{"compound": "hexagonal GaSiSe", "space_group": "P63mc", "method": "the RPA on parting layers (on PBEsol's orbitals, with r²SCAN+D4's spacing and relaxation)", "E_exf (RPA) [meV/Å²]": 13.7}
{"compound": "monoclinic BeHgO2", "space_group": "P21", "method": "DD-r²SCANH with spin-orbit coupling", "E_g^dir − E_g (DD-r2SCANH) [eV]": 0.00}
{"compound": "monoclinic Sm5Sr16K3As2S22", "space_group": "Cm", "method": "hybrid DFT (HSE06)", "remark": "4f levels left out", "calculated band gap in the presence of spin-orbit coupling [eV]": 2.13}
{"compound": "ThSiC2", "space_group": "Pbca", "method": "hybrid DFT (HSE06)", "calculated minimum direct band gap [eV]": 1.25, "calculated band gap in the presence of spin-orbit coupling [eV]": 1.18}
{"compound": "trigonal Be2ZrC2", "space_group": "P-3m1", "method": "DFT (r2SCAN)", "ρ_calc [g/cc]": 4.70, "signed distance to the hull of all other phases (positive above) [meV per atom]": 70, "cohesive energy E_c [eV atom⁻¹]": 6.21, "Fermi-level density of states [per eV per atom]": 0.06}
{"compound": "rhombohedral Ru2Mo2Ti3", "space_group": "R-3m", "method": "DFT (r2SCAN)", "modulus of elasticity in shear [GPa]": 113, "E [GPa]": 289}
{"compound": "tetragonal PbCdMo4B4", "space_group": "I-42m", "method": "DFT (r2SCAN)", "ρ_calc [g/cc]": 9.27, "signed distance to the hull of all other phases (positive above) [meV per atom]": 103, "cohesive energy E_c [eV atom⁻¹]": 5.43, "Fermi-level density of states [per eV per atom]": 0.38}
{"compound": "cubic SnRu", "space_group": "P213", "system": "elements: metals", "method": "DFT (r2SCAN)", "minimum anti-site pair energy [eV]": 2.73}
{"compound": "WMoS4", "space_group": "Amm2", "method": "hybrid DFT (HSE06)", "calculated bandgap [eV]": 1.5, "lab value": "WMoS4 (alloy, P63/mmc): band gap = 1.4 eV (photoluminescence at ambient conditions)"}
{"compound": "rhombohedral Mo2Ta2O11", "space_group": "R-3m", "method": "hybrid DFT (HSE06)", "calculated bandgap [eV]": 4.0}
{"compound": "Bi4O7", "space_group": "P-1", "method": "DFT (r2SCAN)", "magnetic moment [Bohr magnetons per atom]": 0.0}
{"compound": "orthorhombic Sn2GeS3 (100) surface", "space_group": "Pnma", "system": "against: TiO2", "method": "band alignment (HSE06, as a correction to r²SCAN+rVV10)", "CBO vs rutile TiO2 (HSE06) [eV]": 1.65, "HSE06 hole injection barrier from rutile TiO2 [eV]": -3.90, "min(CBO, VBO) with respect to rutile TiO2 (HSE06) [eV]": -3.90}
{"compound": "triclinic Pt6Ni5", "space_group": "P1", "method": "DFT (r2SCAN)", "atomic volume [Å3/atom]": 14}
{"compound": "Bi2SbAsO8", "space_group": "P-1", "method": "hybrid DFT (HSE06)", "ΔH_f [eV atom⁻¹]": -1.2}
{"compound": "monoclinic OsCu16Si7O24", "space_group": "Pm", "method": "B3LYP", "atomic volume [Å3/atom]": 14}
{"compound": "tetragonal Al6Mg16Cu7Tl3Se32", "space_group": "P-42m", "method": "r²SCANh", "atomic volume [Å3/atom]": 25}
{"compound": "tetragonal YIrC4N4", "space_group": "I4/m", "method": "r²SCAN+rVV10", "calculated bandgap [eV]": 2.3}
{"compound": "K3NaZn12O14", "space_group": "Pm", "system": "Li on Zn's site", "method": "the study of a defect (r²SCAN+rVV10, against HSE06's band edges, with one trapped carrier's self-interaction removed)", "dopant formation energy at mid-gap [eV]": -0.07}
{"compound": "monoclinic RbKTiO4", "space_group": "Cc", "method": "hybrid DFT (HSE06)", "calculated bandgap [eV]": 4.9}
{"compound": "tetragonal Ca2ThMoO12AsP", "space_group": "I41md", "method": "hybrid DFT (HSE06)", "calculated minimum direct band gap [eV]": 5.62}
{"compound": "rhombohedral Cd12Hg3GdPS15", "space_group": "R3m", "method": "r²SCAN+rVV10", "remark": "the magnetic order is undecided", "largest atom-resolved magnetic moment [μ_B]": 6.98, "saturation magnetisation μ_0M_s [T]": 0.10, "energetic preference for ferromagnetism over the lowest-lying alternative ordering [meV per magnetic atom]": -1}
{"compound": "tetragonal Sc2Ba3O5I2", "space_group": "I4/mmm", "method": "DFT (r2SCAN)", "modulus of elasticity in shear [GPa]": 22, "E [GPa]": 54}
{"compound": "RbAg7Al7MoF32", "space_group": "P1", "system": "(22-1) surface", "method": "DFT (r2SCAN)", "surface formation energy [J m⁻²]": 0.5}
{"compound": "hexagonal NiTi2Zr3Sb3", "space_group": "P63/mcm", "method": "DFT (r2SCAN)", "atomic volume [Å3/atom]": 19}